Task: estimate the MACE-MPA-0 (machine-learned potential) result for a 2D sheet of Ge₂Sb₂Te.
Answer: energy of formation 0.2 eV per atom

Q: What does PBE+D3+SOC give for CdS (space group P6̄m2, #187) (remark: doubtful: it includes the strain energy of another functional's geometry)?
A: The energy relative to the zinc blende structure is 309.9 meV/atom.

Task: estimate the PET-OMAD-S (machine-learned potential) result for AlCu (space group P6̄m2, #187).
Answer: volume 13 Å³ per atom
In the lab, AlCu (C2/m) shows a volume of 14.03 Å³/atom (diffraction).

Task: estimate the PBEsol result for LaTaO4 (space group P-4m2).
Answer: calculated smallest direct gap 2.476 eV

Q: What does HSE06 give for a sheet of GeTe?
A: The calculated smallest direct gap is 0.978 eV.

Q: What does PBE+D3(BJ) give for ordered AlTe₀.₂₅Se₀.₅S₀.₂₅ (space group P3m1, #156)?
A: The mean electron mass is 0.69 electron masses.

Q: What does PBEsol give for ordered Ge₁.₅Si₁.₅N₄ (space group P6̄, #174) (-1% biaxial strain in the (0001) plane)?
A: The calculated band gap is 3.3 eV.

Task: estimate the r2SCAN+D4 result for BiAl₄As₂Sb (space group R3m, #160).
Answer: mean electron mass 0.10 electron masses

Task: estimate the PBEsol result for Sr2Mn2O5 (space group P4/mmm) (started as Cmmm) (remark: not the ground state).
Answer: net moment 0.8 μB per atom

Task: estimate the SCAN result for Ta3VO10 (space group Pm) (on the lattice of Ta3NbO10).
Answer: calculated band gap 1.5 eV

Task: estimate the r²SCAN result for ordered Ge₀.₅Si₀.₅O₂ (space group P2₁, #4) (-1.5% biaxial strain in the (001) plane) (remark: without LO-TO splitting).
Answer: top optical phonon 1155 cm⁻¹

Q: What does PBE give for VHfO₄ (space group I4̄m2, #119) (-2% biaxial strain in the (001) plane)?
A: The net moment is 0.2 μB per atom.

Task: estimate the MACE-MPA-0 (machine-learned potential) result for Cr2SeTe (space group P3m1) (remark: not the ground state).
Answer: energy of formation -0.1 eV per atom

Task: estimate the PBE result for anti-CdI2-type Ag₂O.
Answer: resistivity times mean free path, ρλ (in the basal plane) 11.06 10⁻¹⁶ Ω m² and resistivity times mean free path, ρλ (along c) 11.10 10⁻¹⁶ Ω m²

Task: estimate the PBE result for CaB₂PtO₆ (space group R3̄, #148) (+1.5% biaxial strain in the (10-10) plane).
Answer: calculated smallest direct gap 2.289 eV

Task: estimate the r²SCAN result for Ir (space group Fd3̄m, #227).
Answer: density of states within about 0.2 eV of the Fermi level 1.622 states/eV per atom

Task: estimate the CHGNet 0.3.0 (machine-learned potential) result for TaLiO₃ (space group R3̄c, #167).
Answer: volume 11 Å³ per atom
In the lab, TaLiO3 (R3c) shows a volume of 10.57 Å³/atom (293 K, diffraction).

Q: What does optB86b-vdW give for ordered InP₀.₅Sb₀.₅ (space group R3m, #160) (at 8 GPa) (remark: doubtful)?
A: The density of states within about 0.2 eV of the Fermi level is 0.032 states/eV per atom.

Q: What does PBEsol give for a 2D sheet of PdPtS₄ (-3% biaxial strain in its plane)?
A: The energy relative to the unstrained cell is 21.34 meV/atom and the mean in-plane stress, positive in tension is -3.242 N/m.

Q: What does PBEsol give for MnCsI₃ (space group P6₃/mmc, #194)?
A: The volume is 36 Å³ per atom.
When MnCsI3 (P63/mmc) is measured, the volume is 40.42 Å³/atom (diffraction).

Q: What does vdW-DF-C09 give for Nb₇TiN₈ (space group Pmmm, #47)?
A: The density of states within about 0.4 eV of the Fermi level is 0.475 states/eV per atom.

Task: estimate the PBEsol result for a 2D sheet of InSe (+2% uniaxial strain along a shortest lattice vector).
Answer: ionization potential 5.4 eV

Q: What does PBE give for Si₂CGe (space group P3m1, #156)?
A: The lattice constant a is 3.472 Å, the lattice constant c is 17.79 Å, the density is 3.778 g/cm³, the mean distance to the nearest neighbour is 2.063 Å, the shortest distance from Ge to its first shell of neighbours is 2.276 Å and the longest distance from Ge to its first shell of neighbours is 2.406 Å.

Task: estimate the PBEsol result for ordered PbS₀.₅Te₀.₅ (space group C2/m, #12) (+3% uniaxial strain along [001]) (remark: doubtful: the gap is so narrow that the bands may be inverted).
Answer: mean electron mass 0.12 electron masses

Q: What does GFN1-xTB (tight binding) give for ordered Si₀.₈₇₅Ge₀.₁₂₅ (space group P4̄3m, #215) (on the lattice of SnSi7)?
A: The bulk modulus is 65 GPa.

Task: estimate the SevenNet-0 (machine-learned potential) result for Zr₂CSe MAX phase.
Answer: lowest optical phonon at the zone centre (negative if imaginary) 61.07 cm⁻¹

Task: estimate the PBEsol result for NbTaO₅ (space group Pm, #6) (+2% biaxial strain in the (001) plane).
Answer: calculated band gap 1.5 eV

Task: estimate the PBEsol result for NbFeBa₂O₆ (space group P4/mmm, #123) (+2% uniaxial strain along [100]) (remark: not the ground state).
Answer: volume 13 Å³ per atom

Q: What does rev-vdW-DF2 give for a 2D sheet of ordered Sn₀.₅Ge₀.₅Se?
A: The ionization potential is 5.0 eV.

Task: estimate the PET-OMAD-S (machine-learned potential) result for AlW₂Ti₂C₃ (space group P3m1, #156) (+1% uniaxial strain along [0001]).
Answer: energy relative to the unstrained cell 0.981 meV/atom and uniaxial stress, positive in tension 2.720 GPa

Task: estimate the r2SCAN+D4 result for Rb (space group I4₁/amd, #141).
Answer: volume 96 Å³ per atom
In the lab, Rb (Im-3m) shows a volume of 88.37 Å³/atom (77 K, diffraction).

Q: What does PBEsol give for CaSrPI (space group Pmm2, #25) (at 1.5 GPa) (remark: doubtful)?
A: The mean electronic relative permittivity is 4.946.